Relaxed structures from a DFT study of Hf on Si's site in ZrSiO4 (I41/amd)

They can include metastable forms and reference structures, such as a clean host or a free molecule. Learned potentials proposed many of the starting structures, and made any amorphous part.

A periodic cell (HfO64Si15Zr16), relaxed in DD-RSH-CAM with forces of up to 0.20 eV/Å left:
96
Lattice="6.6226 -6.6226 5.988 6.6226 6.6226 5.988 -6.6226 -6.6226 5.988" pbc="T T T"
O -1.208 -1.617 2.666
O 1.208 -1.616 2.666
Si 0 -1.651 3.738
Zr 3.355 1.655 3.823
O 3.314 -2.861 4.169
O 3.335 -0.445 4.171
O 0 -2.866 4.807
O -0.001 -0.447 4.826
Zr 0 -4.968 5.24
Si 3.315 -1.653 5.24
O -4.521 -4.969 5.655
O -2.103 -4.968 5.672
O 2.103 -4.968 5.672
O 4.521 -4.967 5.655
O 4.546 1.655 5.694
O 2.124 1.656 5.787
O 2.107 -1.653 6.311
O 4.522 -1.634 6.31
Si -3.317 -4.968 6.742
Si 3.317 -4.968 6.742
Zr 0 -1.675 6.716
Zr 6.623 -1.613 6.657
Zr 6.623 4.923 6.657
Si 3.353 1.655 6.797
O 6.621 -6.307 6.902
O 6.624 -3.628 6.902
O 0 -6.169 7.14
O 0 -3.766 7.14
O 6.623 0.453 7.168
O 6.623 2.857 7.169
O -3.35 -6.176 7.814
O 3.351 -6.176 7.814
O -3.351 -3.76 7.814
O 3.351 -3.76 7.814
O 3.366 0.441 7.859
O 3.366 2.868 7.859
Zr -3.32 -8.27 8.235
Zr 3.32 -8.27 8.235
Si 0 -4.968 8.222
Hf 6.623 -4.968 8.237
Zr 3.32 -1.666 8.234
Si 6.623 1.655 8.246
O -1.213 -8.225 8.609
O 1.214 -8.224 8.609
O -1.213 -1.711 8.609
O 1.213 -1.712 8.609
O 5.415 -1.697 8.654
O 7.831 -1.696 8.654
O -1.202 -4.967 9.3
O 1.202 -4.968 9.3
O 5.421 1.655 9.328
O 7.824 1.654 9.328
O 5.28 -4.968 9.566
O 7.965 -4.97 9.566
Si 0 -8.239 9.671
Si 0 -1.697 9.671
Si 6.623 -1.663 9.726
Zr 3.268 -4.968 9.811
Zr 3.33 1.655 9.752
Zr 9.916 1.655 9.752
O 3.308 -9.484 10.158
O 3.289 -7.068 10.159
O 3.288 -2.868 10.159
O 9.956 -2.867 10.158
O 3.309 -0.452 10.157
O 9.938 -0.452 10.157
O 0 -9.467 10.681
O 0 -0.469 10.681
O 0 -7.045 10.774
O 0 -2.891 10.775
O 6.623 -2.867 10.813
O 6.622 -0.448 10.796
Zr 0 -11.59 11.112
Si 3.308 -8.275 11.228
Zr 0 -4.968 11.228
Si 3.308 -1.66 11.228
Si 9.938 -1.66 11.228
Zr 6.623 -4.968 11.339
O 2.077 -4.968 11.681
O 4.5 -4.968 11.775
O 2.1 -8.256 12.297
O 4.516 -8.276 12.299
O 2.101 -1.679 12.298
O 4.516 -1.66 12.299
O 8.73 -1.659 12.299
O 11.145 -1.679 12.297
Zr 6.623 -1.639 12.705
Si 3.27 -4.968 12.785
O 6.623 -6.187 13.168
O 6.623 -3.748 13.168
O 3.256 -6.181 13.847
O 3.256 -3.754 13.847
Zr 3.302 -8.288 14.222
Si 6.623 -4.968 14.222
O 5.402 -4.968 15.275
O 7.844 -4.967 15.275

A periodic cell (HfO64Si15Zr16, charge +1, net moment 1 μB), relaxed in DD-RSH-CAM with forces of up to 0.16 eV/Å left:
96
Lattice="6.6226 -6.6226 5.988 6.6226 6.6226 5.988 -6.6226 -6.6226 5.988" pbc="T T T"
O -1.199 -1.615 2.646
O 1.198 -1.611 2.645
Si 0 -1.641 3.735
Zr 3.372 1.656 3.823
O 3.329 -2.872 4.173
O 3.326 -0.451 4.169
O 0.002 -2.86 4.799
O -0.001 -0.432 4.814
Zr 0.001 -4.961 5.247
Si 3.315 -1.658 5.241
O -4.578 -5.019 5.709
O -2.13 -4.964 5.665
O 2.136 -4.965 5.664
O 4.586 -5.02 5.717
O 4.553 1.649 5.689
O 2.128 1.651 5.779
O 2.106 -1.656 6.312
O 4.525 -1.633 6.307
Zr 0.001 -1.672 6.72
Zr 6.624 -1.599 6.655
Zr 6.623 4.778 6.66
Si -3.329 -4.974 6.752
Si 3.332 -4.975 6.753
Si 3.356 1.652 6.792
O 6.619 -6.314 6.922
O 6.629 -3.609 6.877
O 0.001 -6.16 7.128
O 0.001 -3.763 7.133
O 6.622 0.437 7.171
O 6.623 2.821 7.174
O -3.358 -6.179 7.826
O 3.358 -6.179 7.828
O -3.357 -3.763 7.817
O 3.357 -3.763 7.818
O 3.37 0.443 7.859
O 3.384 2.867 7.853
Zr -3.311 -8.272 8.237
Zr 3.312 -8.273 8.237
Si 0 -4.963 8.214
Zr 3.317 -1.67 8.233
Hf 6.62 -4.856 8.281
Si 6.623 1.621 8.259
O -1.213 -8.211 8.596
O 1.213 -8.212 8.596
O -1.21 -1.701 8.616
O 1.211 -1.7 8.616
O 5.416 -1.708 8.655
O 7.831 -1.705 8.656
O -1.2 -4.971 9.294
O 1.199 -4.971 9.295
O 5.422 1.643 9.334
O 7.824 1.642 9.334
O 5.279 -4.924 9.566
O 7.964 -4.93 9.562
Si 0 -8.223 9.652
Si 0.001 -1.676 9.682
Si 6.624 -1.658 9.727
Zr 3.338 1.647 9.743
Zr 9.909 1.647 9.742
Zr 3.249 -4.967 9.812
O 3.294 -9.493 10.16
O 3.298 -7.074 10.157
O 3.269 -2.868 10.164
O 9.975 -2.868 10.164
O 3.302 -0.449 10.154
O 9.946 -0.448 10.155
O 0 -9.457 10.656
O 0.001 -0.458 10.709
O 0 -7.042 10.765
O 0 -2.898 10.772
O 6.624 -2.862 10.815
O 6.623 -0.442 10.795
Zr 0.003 -11.52 11.061
Si 3.309 -8.281 11.229
Zr -0.001 -4.99 11.206
Si 3.296 -1.655 11.227
Si 9.95 -1.655 11.227
Zr 6.622 -4.962 11.357
O 2.069 -4.974 11.678
O 4.494 -4.972 11.769
O 2.099 -8.254 12.295
O 4.518 -8.28 12.301
O 2.076 -1.657 12.294
O 4.5 -1.659 12.301
O 8.746 -1.659 12.301
O 11.17 -1.658 12.294
Zr 6.623 -1.629 12.691
Si 3.266 -4.97 12.781
O 6.623 -6.183 13.166
O 6.622 -3.739 13.159
O 3.253 -6.179 13.848
O 3.238 -3.755 13.841
Zr 3.306 -8.292 14.221
Si 6.623 -4.958 14.209
O 5.402 -4.949 15.266
O 7.843 -4.949 15.264
